Simulation summary

[PBE+D3(BJ)] monoclinic TiSSe (P2/m): calculated density = 4.570 g/cc, average distance from each atom to its closest neighbor = 2.454 angstrom, lattice constant a = 5.727 angstrom, lattice parameter b = 3.408 angstrom, lattice constant c = 5.915 angstrom, angle between the a and c axes of the conventional cell = 90.93 deg
[rSCAN] orthorhombic TiSi (Cmmm): DOS within ~0.2 eV of EF = 0.522 states/eV per atom
[vdW-DF] body-centered cubic K: cell volume per atom = 65.1 Å3/atom; vs observed: volume 71.77 Å³/atom (66 K, diffraction)
[SevenNet-0 (machine-learned potential)] trigonal Cu₂ClI (P3m1): lowest optical phonon frequency at Γ (imaginary shown as negative) = 27.95 cm^-1
[GW (G₀W₀@PBE)] cubic Na₄Br₃Cl (Pm3̄m), under biaxial strain of +2% in the (001) plane: calculated E_gap = 6.91 eV
[DFT-PBEsol] tetragonal Na₂CaNI (P4/mmm), -1.5% strain applied along the [100] axis (remark: doubtful: it includes the strain energy of another functional's geometry): energy relative to the unstrained structure = -1.104 meV atom⁻¹
[PET-OMat-S (machine-learned potential)] hexagonal BaSrZr₂Se₆ (P6̄m2): ΔHf = -1.53 eV atom⁻¹
[DFT-PBEsol] monoclinic Ti₃Nb₂Cr₃N₈ (Pm), under biaxial strain of +2.4% in the (010) plane: DOS within ~0.4 eV of EF = 0.455 states/eV per atom, spin polarization P close to the Fermi level = 1.95 %, largest local magnetic moment (spin contribution) = 1.939 μ_B, energy relative to the unstrained structure = 16.75 meV atom⁻¹, average in-plane normal stress (+ tensile, − compressive) = 11.71 GPa
[PET-MAD-S 1.6 (machine-learned potential)] hexagonal Rb₅NaSe₃ (P6̄2m): cell volume per atom = 40.7 Å3/atom
[DFT-PBEsol] Sc4InAlN6 (Cm): lattice constant a = 16.29 angstrom, lattice parameter b = 3.152 angstrom, lattice constant c = 5.428 angstrom, calculated density = 5.112 g/cc, average distance from each atom to its closest neighbor = 2.177 angstrom, angle between the a and c axes of the conventional cell = 108.9 deg
[DFT-PBEsol] trigonal SnGeSi₂O₈ (P3), P = 6 GPa: calculated Eg (direct) = 3.075 eV
[PET-OMAD-S (machine-learned potential)] orthorhombic La₂CdGe (Amm2): ΔHf = -0.59 eV atom⁻¹
[DFT (r2SCAN)] cubic ScRuGe₂ (Fm3̄m): ΔHf = -0.39 eV atom⁻¹
[DFT-PBEsol] monoclinic ZrO₂ (P2₁/c) (remark: doubtful): cell volume per atom = 11.6 Å3/atom; vs observed: volume 11.70 Å³/atom (diffraction)
[vdW-DF-C09] BrF3 (Cmc21), +1% biaxial strain in the (001) plane (remark: doubtful: it relaxed to a cell whose proportions differ from the given one's by over 8%): me* = 1.45 mₑ
[DFT-PBE] trigonal SrBi₂O₆ (P3̄1m), ε = +3% along [0001], all other strain components zero: calculated Eg (direct) = 1.570 eV